Simulation summary

With SevenNet-0+D3(BJ) (machine-learned potential), we obtain for CsO₃Ta (#65) a volume of 15.0 Å³/atom. With DFT-LDA, we obtain for F₃TlZn (#221) a formation energy of -2.38 eV/atom. Experiment gives unstrained O5Ta2 (Amm2) a band gap of 4.0 eV (powder, diffuse reflectance). Calculations on O₅Ta₂ (#43) (using the V₂O₅ cell parameters) with GGA-PBEsol (remark: doubtful) yield a theoretical band gap of 2.55 eV. With GGA-PBEsol, we obtain for AgCuGaInTe₄ (#82) a formation energy of -0.22 eV/atom. With GGA-PBEsol, we obtain for LiLu₂NbO₆ (#146) a static dielectric constant of 17.1. With GFN1-xTB (tight binding), we obtain for Al₂As₄BGa (#156) (remark: without LO-TO splitting) a highest zone-center phonon of 574 cm-1. With HSE06 hybrid DFT, we obtain for ordered Sn₀.₁₂₅Si₀.₈₇₅ (#115) ((001) biaxial strain, ε_∥ = +2.4%, ε_⊥ = 0) a theoretical smallest direct gap of 0.956 eV. Calculations on F₆MnTi (#225) (uniaxial strain ε = -2% along [111]) with PBEsol+U yield a magnetic moment of 0.62 μB/atom.